Simulation summary

Experimentally, K2PtBr6 (Fm-3m) has a volume of 30.80 Å³/atom (diffraction). With rSCAN, we obtain for potassium bromoplatinate (P4/mnc, #128) a volume of 30.7 Å³/atom.

Calculations on CdHgSeTe (Pmm2, #25) with Stillinger-Weber (force field) yield a volume of 30.8 Å³/atom.